{"compound": "TaBiBa2O6", "space_group": "C2/m", "system": "bismuth-site vanadium, 1-in-4 replacement", "method": "HSE06 hybrid DFT", "lattice constant a [Å]": 10.42, "lattice constant b [Å]": 5.980, "lattice constant c [Å]": 6.038, "mean distance from the doped site to its 6 nearest neighbours [Å]": 2.121, "change in volume per atom [%]": -2.933}
{"compound": "Sn7SiGe8", "space_group": "P1", "system": "point defect Si_Ge^× (site 1 of 8), 32-atom simulation cell, with respect to the elemental phases", "method": "HSE06 hybrid DFT", "remark": "doubtful: it includes the strain energy of another functional's geometry", "formation energy [eV]": 0.22}
{"compound": "AgLiK2Rb2As2", "space_group": "P-1", "method": "HSE06 hybrid DFT", "mean electron effective mass [m_e]": 0.25}
{"compound": "Ag4Pd5Mg (110)", "space_group": "P4/mmm", "system": "slab thickness = 6.7 Å", "method": "HISS", "remark": "doubtful: the cells may differ in a second way, such as a distortion that only some of them made, so their differences needn't come from the stated change", "work function [eV]": 4.64}
{"compound": "Sn4CuAu2 (110)", "space_group": "C2/m", "system": "slab thickness = 11.6 Å", "method": "DFT (PBEsol)", "density of states within about 0.2 eV of the Fermi level [states/eV per atom]": 0.419}
{"compound": "AgGa7", "space_group": "Fm-3m", "system": "Ge substituting for Ga (next to 12 Ga), 1 in 28", "method": "DFT (PBEsol)", "remark": "doubtful", "density of states within about 0.4 eV of the Fermi level [states/eV per atom]": 0.410}
{"compound": "CuScY (110)", "space_group": "I4mm", "system": "slab thickness = 9.4 Å", "method": "r²SCAN+D3(BJ)-ATM", "surface energy [J/m2]": 1.25}
{"compound": "PdSr2Ba (001)", "space_group": "Cmcm", "system": "slab thickness = 10.4 Å", "method": "r²SCAN+SOC", "work function [eV]": 2.48}
{"compound": "Ti2N2O (010)", "space_group": "Cmc2_1", "system": "slab thickness = 9.0 Å", "method": "HSE06 hybrid DFT", "calculated band gap [eV]": 3.25}
{"compound": "Ta2Nb3Ru", "space_group": "Cmmm", "system": "(010) surface, 6.8 Å film", "method": "r2SCAN meta-GGA", "mean distance to the nearest neighbour [Å]": 2.746, "distance between the film's outermost nuclei [Å]": 4.594, "shortest distance between two atoms [Å]": 2.644}
{"compound": "LaCo2P2", "space_group": "P4/nmm", "method": "PET-OMat-S (machine-learned potential)", "volume [Å³/atom]": 15.1}
{"compound": "WBe12", "space_group": "I4/mmm", "method": "MS1", "density of states within about 0.4 eV of the Fermi level [states/eV per atom]": 0.145}
{"compound": "VNi5", "space_group": "Cmmm", "system": "(100) surface, 3.5 Å film", "method": "DFT (PBEsol)", "calculated band gap [eV]": 0.00}
{"compound": "Ti2RhPtAg2Al2", "space_group": "P-4m2", "method": "PET-OMat-S (machine-learned potential)", "volume [Å³/atom]": 15.7}
{"compound": "Li2ZrO3", "space_group": "Cmmm", "system": "(010) surface, 19.0 Å film", "method": "HSE06 hybrid DFT", "calculated band gap [eV]": 5.23, "experiment": "bulk Li2ZrO3 (C2/c): smallest direct gap 5.5 eV (powder, UV-vis diffuse reflectance)"}
{"compound": "InSc2Y3N6", "space_group": "Cm", "system": "point defect La_Y (site 2 of 3), 1-in-6 replacement", "method": "DFT (PBEsol)", "substitution energy [eV]": 1.63}
{"compound": "Ga2InP2As", "space_group": "P3m1", "system": "point defect V_P^× (site 1 of 4), 36-atom simulation cell, with respect to the elemental phases", "method": "DFT-LDA", "remark": "doubtful: it includes the strain energy of another functional's geometry", "formation energy [eV]": 3.46}
{"compound": "GaAlNb6C2", "space_group": "Amm2", "method": "r2SCAN meta-GGA", "density of states within about 0.4 eV of the Fermi level [states/eV per atom]": 0.424, "energy of mixing from Nb3GaC and Nb3AlC in the Cmcm structure [meV/atom]": -0.195}
{"compound": "CdAuCsSe2", "space_group": "C2/m", "system": "point defect V_Cs^×, 30-atom simulation cell, with respect to the elemental phases", "method": "PET-MAD-S 1.6 (machine-learned potential)", "formation energy [eV]": 3.08}
{"compound": "NbAu2", "space_group": "Cmcm", "system": "(001) surface, 9.6 Å film", "method": "r2SCAN meta-GGA", "remark": "doubtful: the cells may differ in a second way, such as a distortion that only some of them made, so their differences needn't come from the stated change", "surface energy [J/m2]": 1.07}
{"compound": "CuPdHf", "space_group": "I4mm", "method": "BEEF-vdW", "remark": "doubtful: it includes the strain energy of another functional's geometry", "formation energy [eV/atom]": -0.50}
{"compound": "AlIn3P3As", "space_group": "Pmm2", "system": "point defect V_Al^×, 32-atom simulation cell, with respect to the elemental phases", "method": "DFT (PBEsol)", "remark": "doubtful", "formation energy [eV]": 4.78}
{"compound": "Cu3P2O8", "space_group": "R3", "system": "point defect As_P (site 1 of 2), 1-in-4 replacement", "method": "DFT-LDA", "remark": "not the ground state", "net spin moment of the cell [μB]": 0.000, "largest spin moment on one atom [μB]": 0.000}
{"compound": "Ni5Co3", "space_group": "P2/m", "method": "r2SCAN meta-GGA", "density of states within about 0.4 eV of the Fermi level [states/eV per atom]": 0.941, "spin polarisation near the Fermi level [%]": -71.76, "largest spin moment on one atom [μB]": 1.944}
{"compound": "RhIr3", "system": "film, in (0001) orientation,, slab thickness of about 11 Å", "method": "r2SCAN meta-GGA", "density of states within about 0.2 eV of the Fermi level [states/eV per atom]": 1.287}
{"compound": "GaRhSr2 (11-20)", "space_group": "R3m", "system": "slab thickness = 10.7 Å", "method": "vdW-DF-cx", "work function [eV]": 2.06}
{"compound": "Cu4AuZr", "space_group": "F-43m", "system": "point defect V_Au^×, 24-atom simulation cell, with respect to the elemental phases", "method": "r2SCAN meta-GGA", "formation energy [eV]": 2.75}
{"compound": "KGeF3 (100)", "space_group": "P2_1/m", "system": "slab thickness = 13.5 Å", "method": "DFT-LDA", "ionization energy [eV]": 5.48}
{"compound": "InAsS", "space_group": "P2_1/m", "method": "HSE06 hybrid DFT", "calculated widest gap near the Fermi level [eV]": 0.442, "calculated gap between filled and empty levels [eV]": 0.442}
{"compound": "Al6Ru", "space_group": "Cmcm", "system": "point defect Mg_Ru, 1-in-4 replacement", "method": "MACE-MPA-0 (machine-learned potential)", "substitution energy [eV]": 3.73}
{"compound": "SnWV (101)", "space_group": "I4/mmm", "system": "slab thickness = 9.4 Å", "method": "r²SCAN+SOC", "remark": "doubtful: it includes the strain energy of another functional's geometry", "surface energy [J/m2]": 2.16}
{"compound": "Mg2ScSn3", "space_group": "Cmmm", "method": "PET-OMat-S (machine-learned potential)", "shear modulus (Hill average) [GPa]": 15.43, "Young's modulus (Hill average) [GPa]": 42.34, "Poisson's ratio (Hill average)": 0.372, "longitudinal speed of sound in a polycrystal [km/s]": 3.773, "transverse speed of sound in a polycrystal [km/s]": 1.700, "elastic Debye temperature [K]": 199.8}